Task: estimate the r2SCAN+rVV10 result for LaVP2 (P4/nmm, tetragonal).
Answer: ρ 4.90 g/cm3, formation energy with respect to competing phases 235 meV per atom, cohesive energy (E_coh) 5.20 eV per atom and density of states at the Fermi energy 0.37 per eV per atom

Task: estimate the r2SCAN result for VO2F (vanadium dioxide fluoride) (Cc, monoclinic).
Answer: volume 12.2 Å³ per atom

Q: What does r2SCAN+rVV10 give for Ir2MoO7 (P21, monoclinic)?
A: The ρ is 8.97 g/cm3, the formation energy with respect to competing phases is 29 meV per atom, the cohesive energy (E_coh) is 5.51 eV per atom and the density of states at the Fermi energy is 0.31 per eV per atom.

Task: estimate the r2SCAN result for CaCeEuYBi2Au2O12 (P1, triclinic).
Answer: ρ 8.18 g/cm3 and cohesive energy (E_coh) 5.04 eV per atom

Task: estimate the r2SCAN result for the (10-10) surface of Cs3AuO (caesium auride oxide) (P63/mmc, hexagonal).
Answer: surface energy per unit area 0.10 J/m²

Task: estimate the r2SCAN result for the (101) surface of Pa2Se3 (Pnma).
Answer: surface energy per unit area 0.61 J/m²

Task: estimate the r2SCAN+rVV10 result for Mn3RuGaSb5 (P63mc, hexagonal).
Answer: ρ 6.99 g/cm3, formation energy with respect to competing phases 139 meV per atom, cohesive energy (E_coh) 3.53 eV per atom and density of states at the Fermi energy 0.44 per eV per atom

Task: estimate the r2SCAN+U result for Cu5FeRh6O13 (P-6m2, hexagonal).
Answer: formation energy per atom -0.96 eV per atom

Q: What does r2SCAN+rVV10 give for the (100) surface of ordered Ag2Se0.5S0.5 (P21, monoclinic)?
A: The surface energy per unit area is 0.63 J/m².

Q: What does r2SCAN give for La4CuMn3P3O4Te (P4/nmm)?
A: The volume is 18.8 Å³ per atom.

Task: estimate the r2SCAN result for the (001) surface of Sc2Mn3Fe (Cmcm, orthorhombic).
Answer: work function Φ 3.06 eV

Q: What does r2SCAN+U give for BiMnO3 (R3)?
A: The calculated energy band gap is 0.00 eV.
Experimentally, BiMnO3 (monoclinic distorted perovskite, C2/c) has a band gap of 0.9 eV (powder, soft X-ray emission and absorption).

Q: What does r2SCAN+rVV10 give for Ge2Te3 (P-31m)?
A: The volume is 33.6 Å³ per atom.

Task: estimate the r2SCAN+rVV10 result for PbAu2O5 (P-1).
Answer: volume 15.7 Å³ per atom

Q: What does r2SCAN+U give for Ho3CrO6 (R-3, rhombohedral)?
A: The volume is 13.2 Å³ per atom.

Task: estimate the r2SCAN+U result for TiO2 (Fd-3m) (no spin).
Answer: volume 24.4 Å³ per atom
In the lab, TiO2 (P42/mnm) shows a volume of 10.39 Å³/atom (300 K, diffraction).